Calculated properties

When CdCl2 (R-3m) is measured, the volume is 24.94 Å³/atom (diffraction). When CdCl2 in R-3m is calculated with rev-vdW-DF2, the mean atomic volume is 25 Å3/atom.
As measured, unstrained ZnO (P63mc) has a volume of 11.90 Å³/atom (293 K, diffraction). We ran DFT-PBE on ZnO in P42/mnm (+1% biaxial strain in the (001) plane) and found that its mean atomic volume is 13 Å3/atom.
When trigonal ordered Ge0.75Si0.25 in #156 (+1.2% biaxial strain in the (0001) plane) is calculated with DFT-PBEsol, the lattice parameter a is 4.008 Å, the c is 12.99 Å, the ρ is 4.519 g/cc, the avg. NN distance r_NN is 2.438 Å, the smallest first-neighbour distance of silicon is 2.419 Å and the d_max from Si to its first coordination shell is 2.441 Å.
We ran DFT (LDA) on KMgSb in P4/nmm (-1% biaxial strain in the (001) plane) (remark: doubtful; without LO-TO splitting) and found that its highest optical phonon frequency at Γ is 307 cm⁻¹.